Y2In (space group P63/mmc); DFT-r2SCAN; density 5.70 g/cc; E_compound − E_competing phases -3 meV/atom; cohesive energy (E_coh) 4.04 eV/atom; DOS at the Fermi level 0.59 per eV per atom
In3(PO4)2 (space group I-43d); DFT-HSE06; cell volume per atom 13.6 Å³/atom [expt.: volume 13.34 Å³/atom (293 K, diffraction)]
MgSiO3 (space group C2/c, monoclinic), (10-1) surface, atoms: as cut, against: GaN; DFT-r2SCAN; ionization potential (semilocal DFT) 9.74 eV; semi-local DFT electron affinity (EA) 4.72 eV
As2Se2S (space group C2/m, monoclinic), sodium interstitial (Na_i); r2SCAN+rVV10, against HSE06's band edges; donor CTL below the CB minimum 0.20 eV; defect acceptor level above the valence band edge 0.91 eV; distance of the deepest charge transition level from the closer band edge 0.20 eV
U8Ge23 (space group P4/mmm, tetragonal), ISPIN = 1; DFT-r2SCAN; formation energy from the elements -0.24 eV/atom
chalcopyrite MgSiAs2 (space group I-42d, tetragonal), (110) surface; DFT-r2SCAN (remark: on (110), C next to Si, H to As and Si); kinetic barrier to dissociation of surface-bound CH4 with the r2SCAN meta-GGA 1.53 eV; DFT-r2SCAN reaction barrier for CH4 dissociation starting from the free molecule and clean surface 1.396 eV; r2SCAN transition-state energy for CH4 dissociation 1.40 eV
K2HgO2 (space group I4/mmm, tetragonal); DFT-r2SCAN; formation energy from the elements -1.20 eV/atom
Sc6S5 (space group C2/m); DFT-r2SCAN; r²SCAN adsorption energy of OOH 1.87 eV
Cd3UO6 (space group P21/c, monoclinic), (011) surface; DFT-r2SCAN; surface energy per unit area 0.96 J/m2
BaPb2Br6 (space group P-31m); DFT-HSE06; calculated band gap 4.07 eV
ScO (space group Pmmn, orthorhombic), (031) surface; DFT-r2SCAN; work function 3.30 eV
Zr6TlAl (space group P4/mmm, tetragonal); DFT-r2SCAN; formation energy from the elements -0.23 eV/atom
Sr2GaSbO6 (space group I4/m), (100) surface; DFT-r2SCAN; surface energy per unit area 1.39 J/m2
orthorhombic CaSnO3; DFT-HSE06; N_v*K* (electrons, HSE06) 1; smallest principal electron effective mass (HSE06) 0.37 m0; HSE06 electron effective mass along the heaviest direction 0.42 m0; smallest HSE06 direct gap between the first and second conduction bands near the band edge 2.61 eV; assured Fermi surface complexity factor for electrons from HSE06 1; assured electron DOS mass m_de calculated with the HSE06 hybrid functional 0.39 m0
CeMoN2 (space group Pnma); DFT-r2SCAN; formation energy from the elements -1.25 eV/atom
LuMnRu (space group Imma, orthorhombic); DFT-r2SCAN; maximum local magnetic moment 3.47 μB; μ_0M_s 0.00 T; Fermi-level spin polarization magnitude 0.00 %; energetic preference for ferromagnetism over the lowest-lying alternative ordering -192 meV per magnetic atom